Computed values

When intermetallic Mn3Fe2NiAl6 (Cmmm) is calculated with DFT (PBEsol), the atomic volume is 12 Å³ per atom.
When SrAu2GeS2Se2 (C2) is calculated with r2SCAN meta-GGA (remark: doubtful: it relaxed to a cell whose proportions differ from the given one's by over 8%), the atomic volume is 27 Å³ per atom.
When B20 cobalt monosilicide (P213) (-1.2% uniaxial strain along [110]) is calculated with HSE12s, the atomic volume is 10 Å³ per atom.
When intermetallic ZrPtAg (I4mm) is calculated with MACE-MPA-0 (machine-learned potential), the atomic volume is 19 Å³ per atom.
We ran PET-OMAD-S (machine-learned potential) on Al7As2Sb5 (R3m) (+1% uniaxial strain along [11-20]) and found that its atomic volume is 27 Å³ per atom.
When InGaAl2Sb2As2 (Cm) (+1.2% uniaxial strain along [010]) is calculated with PET-MAD-S 1.6 (machine-learned potential), the atomic volume is 27 Å³ per atom.
When ordered Si0.5Ge0.5 (P3m1) (at 6 GPa) is calculated with Tersoff (force field), the atomic volume is 20 Å³ per atom.
When MgGaAsO (Pca21) is calculated with MACE-MPA-0 (machine-learned potential), the atomic volume is 17 Å³ per atom.
We ran HSE06+D3(BJ) on the silver zirconium chloride Ag2ZrCl6 (R-3) (-2% biaxial strain in the (0001) plane) and found that its atomic volume is 23 Å³ per atom.
When BaN3Cl (P21/m) is calculated with N12, the atomic volume is 19 Å³ per atom.
We ran DFT-LDA on intermetallic Ti2Sn (P63/mmc) and found that its atomic volume is 17 Å³ per atom. In experiments on it, the volume is 17.81 Å³/atom (diffraction).
When 4H-tin disulfide (at 6 GPa) is calculated with PET-OMAD-S+D3(BJ) (machine-learned potential), the atomic volume is 19 Å³ per atom.
When the lutetium scandium indium nitride LuSc2InN (P4/mmm) is calculated with BEEF-vdW, the atomic volume is 19 Å³ per atom.
We ran HSEsol on intermetallic AgCuAl2 (I-4m2) and found that its atomic volume is 15 Å³ per atom.
When intermetallic MgZnGa (F-43m) is calculated with HSE06 hybrid DFT, the atomic volume is 19 Å³ per atom.
When Sn2SeTe (Pmm2) is calculated with PET-OMat-S (machine-learned potential), the atomic volume is 31 Å³ per atom.
When intermetallic TiCoCuAl (Pmmm) is calculated with EAM (force field) (remark: doubtful: it relaxed to a cell whose proportions differ from the given one's by over 8%), the atomic volume is 14 Å³ per atom.
When intermetallic GdYIr3Ga (R3m) (at 12 GPa) is calculated with PET-OMat-S (machine-learned potential), the atomic volume is 17 Å³ per atom.
When the magnesium hafnium nitride MgHfN2 (R-3m) (at 10 GPa) is calculated with r2SCAN meta-GGA, the atomic volume is 11 Å³ per atom.
We ran DFT (PBEsol) on indium (Cmcm) and found that its atomic volume is 26 Å³ per atom. In the lab, In (I4/mmm) shows a volume of 26.14 Å³/atom (diffraction).
We ran optB88-vdW on 3R-tantalum disulfide and found that its atomic volume is 20 Å³ per atom. When TaS2 (Fmm2) is measured, the volume is 35.06 Å³/atom (diffraction).
When InTa3B8 (P6/mmm) is calculated with DFT (PBEsol), the atomic volume is 10 Å³ per atom.
When intermetallic Ir5Pt3 (P4/mmm) is calculated with PET-MAD-S 1.6 (machine-learned potential), the atomic volume is 15 Å³ per atom.
When intermetallic Mo2RuAl (P4mm) is calculated with r2SCAN meta-GGA, the atomic volume is 15 Å³ per atom.
We ran PET-OMAD-S (machine-learned potential) on Be6TeO5 (P31m) and found that its atomic volume is 9 Å³ per atom.
We ran HSE06 hybrid DFT on intermetallic NbRh2Hg (I4/mmm) (-1% biaxial strain in the (001) plane) and found that its atomic volume is 16 Å³ per atom.
When vanadium pentafluoride (Cc) (at 0.5 GPa) is calculated with r²SCAN+D3(BJ) (remark: doubtful: two programs disagree under rVV10), the atomic volume is 13 Å³ per atom. Measurements on VF5 (Pnma) at ambient pressure find a volume of 14.16 Å³/atom (diffraction).
We ran DFT (PBEsol) on AuCuGa2O4 (P-6m2) (at 16 GPa) and found that its atomic volume is 11 Å³ per atom.
We ran DFT (PBEsol) on LaHS2 (P21/m) and found that its atomic volume is 21 Å³ per atom.
When the gallium aluminum nitride GaAl2N3 (I4/mmm) (+1.6% biaxial strain in the (001) plane) is calculated with DFT (PBEsol), the atomic volume is 9 Å³ per atom.
When AgCuAsO4 (I-4) is calculated with r2SCAN meta-GGA, the atomic volume is 14 Å³ per atom.
When intermetallic MgNbGa2 (P4/mmm) is calculated with DFT (PBEsol), the atomic volume is 16 Å³ per atom.